First-principles data

Formula & Space group & Case & Functional & Calculated bandgap [eV] & observed \\
\hline
Ga4PAs3 & Pm & at 0.5 GPa & HSE06@PBE & 1.5 & Ga4PAs3 (alloy, F-43m): band gap 1.72 eV (film, photoluminescence) \\
Bi2O3 & #43 & - & PBEsol & 1.5 & Bi2O3 (phase not stated): band gap 2.8 eV (n-type) \\
Ge2Lu2O5 & #164 & - & HSE06 & 1.4 & - \\
pyrargyrite (Ag3S3Sb) & #161 & 2 GPa & HSE06 & 1.4 & Ag3S3Sb (pyrargyrite, R3c) at ambient pressure: band gap 1.8 eV \\